DFT results

We ran r2SCAN+D3(BJ) on Hf2Sn3S10 (space group P-3m1, no. 164) ([11-20]–[0001] shear strain: +5.4%) (remark: without LO-TO splitting) and found that its highest zone-center phonon frequency is 366 cm⁻¹.
When CsSnSbBr6 (space group P312, no. 149) is calculated with DFT-r2SCAN (remark: without LO-TO splitting), the highest zone-center phonon frequency is 169 cm⁻¹.
When LaFClI (space group R3m, no. 160) (-0.75% (0001) biaxial strain) is calculated with r2SCAN+D3(BJ) (remark: without LO-TO splitting), the highest zone-center phonon frequency is 317 cm⁻¹.
When CaPdNiP2 (space group I-4m2, no. 119) (ε_[001] = +3.6%, uniaxial) is calculated with PET-OMat-S (machine-learned potential) (remark: without LO-TO splitting), the highest zone-center phonon frequency is 343 cm⁻¹.
When TiAs (space group P-6m2, no. 187) is calculated with DFT-HSE06 (remark: without LO-TO splitting), the highest zone-center phonon frequency is 259 cm⁻¹.
When Zr3HfN2 (space group Amm2, no. 38) is calculated with PET-MAD-S 1.6 (machine-learned potential) (remark: without LO-TO splitting), the highest zone-center phonon frequency is 529 cm⁻¹.
When Sr2TiRuO6 (space group I4/m, no. 87) (external pressure of 5 GPa) is calculated with DFT-PBEsol (remark: without LO-TO splitting), the highest zone-center phonon frequency is 832 cm⁻¹.
We ran DFT-HSE06 on SnS2 (space group Fd-3m, no. 227) (remark: without LO-TO splitting) and found that its highest zone-center phonon frequency is 328 cm⁻¹. As measured, SnS2 (P-3m1) has a highest zone-centre phonon of 339 cm⁻¹ (single crystal, room-temperature far-infrared reflectivity).
We ran DFT-PBEsol on SrCaAgP (space group F-43m, no. 216) (remark: without LO-TO splitting) and found that its highest zone-center phonon frequency is 163 cm⁻¹.
When ScRuCo2C (space group P4/mmm, no. 123) (-1% (001) biaxial strain) is calculated with PET-OMat-S (machine-learned potential) (remark: without LO-TO splitting), the highest zone-center phonon frequency is 579 cm⁻¹.
When WRuCoPd (space group Pmmm, no. 47) is calculated with PET-OMat-S (machine-learned potential) (remark: without LO-TO splitting), the highest zone-center phonon frequency is 227 cm⁻¹.
When Be2Sn2P3As (space group C2, no. 5) (-1.2% (001) biaxial strain) is calculated with DFT-PBEsol (remark: without LO-TO splitting), the highest zone-center phonon frequency is 608 cm⁻¹.